Computed values

Within DFT-HSE06, ordered Cd₀.₅Hg₁.₅GeTe₄ (space group C2) is found to have an enthalpy of formation of -0.22 eV per atom. the AgAl(100) surface (space group P4/mmm) (thickness t = 12.8 Å) was studied in DFT-r2SCAN, where its surface formation energy equals 0.99 J/m². the SrPtH₄(001) surface (space group Immm) (thickness t = 14.0 Å) was studied in DFT-HSE06, where its calculated direct gap E_g,dir equals 2.909 eV. A neutral Sc vacancy in CaScCuS2Te (space group Cmcm) (36-atom cell, from the pure elements) was studied in PET-MAD-S 1.6+D3(BJ) (machine-learned potential), where its E_form equals 5.92 eV. Within DFT (LDA), Re on the Ga site in spinel ZnGa₂O₄ (25% Re-doped) (remark: doubtful: the moment doesn't fit the electron count, so bands are partly filled on this k-mesh) is found to have a net magnetic moment of the simulation cell (spin only) of 2.139 Bohr magnetons and a max. atomic spin moment m_s of 1.399 Bohr magnetons. Al₆PAs₄Sb (space group Pm) was studied in vdW-DF3-opt1, where its calculated widest band gap in the vicinity of the Fermi level equals 0.919 eV and its calculated highest occupied to lowest unoccupied eigenvalue gap equals 0.919 eV. The neutral Mg vacancy in Mg₂SiTe₄ (space group I4̄2m) (pure-element reservoirs, 56-atom supercell) was studied in DFT-HSE06 (remark: doubtful: it includes the strain energy of another functional's geometry), where its E_form equals 4.26 eV. Within DFT (LDA), the (001) surface of Ti6CrGa5 (space group Immm) (18.0 Å film) (remark: doubtful: it includes the strain energy of another functional's geometry) is found to have a surface formation energy of 1.89 J/m². Zn on the Co site in Ca₃ScCoO₆ (space group R3̄c) (sublattice concentration 1/4) was studied in SCAN+rVV10, where its calculated widest band gap in the vicinity of the Fermi level equals 2.733 eV and its calculated highest occupied to lowest unoccupied eigenvalue gap equals 0.000 eV. the Ti₃AgTe₆(101̄0) surface (space group R3̄) (thickness t = 7.6 Å) was studied in GAM, where its density of states within about 0.2 eV of the Fermi energy equals 0.711 states/eV per atom. The neutral Si vacancy (next to 4 Ge) in Ge₁₀Si₃C₃ (space group P3m1) (pure-element reservoirs, 48-atom supercell) was studied in DFT-HSE06 (remark: doubtful: it includes the strain energy of another functional's geometry), where its E_form equals 0.85 eV. In the lab, YNbO4 (C2/c) shows an optical gap of 4.4 eV (at an unstated temperature, from Tauc plots of transmittance, on a single crystal). A neutral Nb-on-Y antisite in YNbO₄ (space group P2/c) (24-atom supercell) was studied in HSEsol, where its calculated widest band gap in the vicinity of the Fermi level equals 2.662 eV, its calculated highest occupied to lowest unoccupied eigenvalue gap equals 1.356 eV, its net magnetic moment of the simulation cell (spin only) equals 2 Bohr magnetons and its max. atomic spin moment m_s equals 0.615 Bohr magnetons. Experiment gives NbNi2Sn (Fm-3m) a = 6.16 Å (experimental value quoted from Boff 1996). NbNi₂Sn (space group Fm3̄m) was studied in DFT-r2SCAN, where its cell length a equals 6.149 Å. Within PET-MAD-S 1.6 (machine-learned potential), a neutral V vacancy in Zr2VAl3 (space group R-3m) (24-atom cell, from the pure elements) is found to have an E_form of 1.63 eV. Within r²SCAN+SOC, the LaYBC₂(100) surface (space group I4mm) (thickness t = 5.6 Å) (remark: doubtful: the cell's symmetry or starting geometry may have kept it from a lower structure) is found to have a work function Φ of 3.71 eV. Within DFT-PBEsol, the neutral Cu interstitial in Ge₂Si₅C₅Sn₂ (space group R3m) (pure-element reservoirs, 42-atom supercell) is found to have an E_form of 1.00 eV. Within DFT-HSE06, the Be₂Hf(112̄0) surface (space group P6/mmm) (thickness t = 7.5 Å) is found to have a work function Φ of 4.45 eV. Within DFT-PBEsol, Hf substituting for Na (next to 8 Na) in Na5Li3 (space group Im-3m) (1 in 20) (remark: doubtful) is found to have an energy of substitution of 3.40 eV. A neutral native Na interstitial in glaserite-type Rb₁.₅Na₀.₅RuO₄ (28-atom supercell) was studied in TASK, where its net magnetic moment of the simulation cell (spin only) equals 7 Bohr magnetons and its max. atomic spin moment m_s equals 1.135 Bohr magnetons. Zr₄FeAg (space group P4/mcc) was studied in TASK, where its density of states within about 0.4 eV of the Fermi energy equals 0.923 states/eV per atom. A freestanding sheet of NiSe (space group P3̄m1) (1L) was studied in r²SCAN+rVV10, where its work function Φ equals 4.90 eV. Within HSEsol, the MgSc₂N(112̄0) surface (space group P6₃/mmc) (thickness t = 6.4 Å) (remark: doubtful: it includes the strain energy of another functional's geometry) is found to have a surface formation energy of 1.43 J/m². Within rMS-RPBEl, substitutional Ge in rhombohedral graphite (C) (space group R3̄m) (sublattice concentration 1/50) (remark: doubtful: it includes the strain energy of another functional's geometry) is found to have an energy of substitution of 5.21 eV. TiCu₃Al₂ (space group P6₃/mmc) was studied in DFT-r2SCAN, where its cell length a equals 4.102 Å and its lattice constant c equals 11.11 Å. Within HSE12, Rb3Ag3SbSe8 (space group P1) (close pair) is found to have a calculated widest band gap in the vicinity of the Fermi level of 1.029 eV and a calculated highest occupied to lowest unoccupied eigenvalue gap of 1.029 eV. Within SevenNet-0 (machine-learned potential), Mg on the Cd site in CdSnAsSb (space group Cc) (sublattice concentration 1/8) is found to have an energy of substitution of -0.61 eV. A neutral I-on-Te antisite (next to 1 Cr and 2 Te) in CrTe₂I (space group C2/m) (24-atom supercell) was studied in rVV10 (remark: doubtful: the moment doesn't fit the electron count, so bands are partly filled on this k-mesh), where its net magnetic moment of the simulation cell (spin only) equals 16.04 Bohr magnetons and its max. atomic spin moment m_s equals 3.035 Bohr magnetons. As measured, undoped Ta2O5 (phase not stated) has a band gap of 4.0 eV (approximate). Within DFT-PBEsol, Sb on the Ta site in B-Ta₂O₅ (sublattice concentration 1/8) is found to have a calculated widest band gap in the vicinity of the Fermi level of 2.910 eV and a calculated highest occupied to lowest unoccupied eigenvalue gap of 2.910 eV. Within DFT-PBEsol, Ag on the Ir site (next to 12 Ir) in MoIr₇ (space group Fm3̄m) (sublattice concentration 1/28) is found to have a cell length a of 7.689 Å, an average bond length at the dopant site (12 nearest neighbors) of 2.762 Å and a volumetric strain based on volume per atom of 0.502 %. CoAuSn₆ (space group R3̄) was studied in DFT (LDA), where its density of states within about 0.4 eV of the Fermi energy equals 0.551 states/eV per atom. HfZr₃NbN₅ (space group I4mm) was studied in PET-OMAD-S (machine-learned potential), where its C44 equals 105.7 GPa, its Hill-averaged Poisson ratio equals 0.268, its polycrystalline longitudinal sound velocity equals 7.065 km/s, its polycrystalline shear wave velocity equals 3.975 km/s and its elastic Debye temperature θ_D equals 584.3 K. PdTe₂O₅ (space group C2/c) was studied in DFT-HSE06, where its cell length a equals 12.49 Å, its length of lattice vector b equals 5.535 Å and its lattice constant c equals 7.703 Å.